Calculated properties

Compound	Space group	System	Theory	Result	measured
BN	F-43m	-1.5% biaxial strain in the (001) plane	DFT-PBEsol	V/N 6 Å3/atom	unstrained BN (F-43m): volume = 5.91 Å³/atom (diffraction)
cubic InAgNi2	Fm-3m, no. 225	-	PET-OMat-S (machine-learned potential)	lowest zone-center optical phonon frequency (negative if imaginary) 137.8 cm^-1	-